First-principles data

Crystal	Space group	Case	expt.	Theory	Remark	Result
MoSeTe	#156	-	-	LDA (VWN)	-	calculated E_gap 0.38 eV
WZrHfN3	#156	-	-	AM05	doubtful: it includes the strain energy of another functional's geometry	heat of formation -1.40 eV per atom
Ag2BiGaO4	P-3m1	-	-	DFT-LDA	-	CBM effective mass 0.39 m_e
Al8ZrBa	#12	uniaxial [010] strain of +3.6%	-	DFT (PBEsol)	doubtful	energy difference ΔE with respect to the unstrained lattice 4.606 meV per atom
SnPbAs2	#160	-	-	PET-OMAD-S+D3(BJ) (machine-learned potential)	-	cell volume per atom 31.5 Å³/atom
NiPt3GeSi3	#6	-	-	DFT (PBE)	-	mean density of states in a window of roughly ±0.2 eV centred on EF 0.283 states/eV per atom
ZnSe	-	under biaxial strain of +3.6% in the (001) plane	unstrained ZnSe (F-43m): volume = 22.55 Å³/atom (diffraction)	WC	-	cell volume per atom 23.4 Å³/atom
Nb2Ti3CN4	#160	uniaxial [0001] strain of -2%	-	PET-OMAD-S (machine-learned potential)	-	cell volume per atom 9.8 Å³/atom
Ga2Sr	#191	-	-	PET-OMAD-S (machine-learned potential)	-	heat of formation -0.51 eV per atom
NbWMo5	Fmm2	-1.6% uniaxial strain along [001]	-	DFT (PBEsol)	-	largest W–ligand distance in the first coordination shell 2.743 angstrom; average lateral strain 0.542 %
Ti2ZrHfO8	#119	-	-	PW91	-	calculated E_gap 3.44 eV
Ni2CuO3	#12	-	-	DFT (PBEsol)	-	mean density of states in a window of roughly ±0.4 eV centred on EF 0.460 states/eV per atom; spin polarization around the Fermi energy -9.87 %; maximum spin magnetic moment on a single atom 1.211 Bohr magnetons
NbMoN2	P-6m2	-	-	PET-OMat-S (machine-learned potential)	-	Hill-averaged shear modulus GH 124.2 GPa; VRH Young's modulus 327.9 GPa; elastic tensor component C11 398.9 GPa; elastic tensor component C12 220.5 GPa; elastic tensor component C13 250.3 GPa; elastic tensor component C33 520.1 GPa
NbInO4	#65	under biaxial strain of +2% in the (001) plane, other dimensions fixed	-	MS2	-	calculated E_gap 2.28 eV
ZrHfGe2O8	#89	under biaxial strain of +1.2% in the (001) plane	-	HSE06@PBE	-	calculated direct band gap 5.696 eV
HfSn2GeN4	#8	[100], [010] shear strain component = +2.4%	-	PET-OMat-S (machine-learned potential)	-	energy difference ΔE with respect to the unstrained lattice 1.129 meV per atom; shear stress τ 0.955 GPa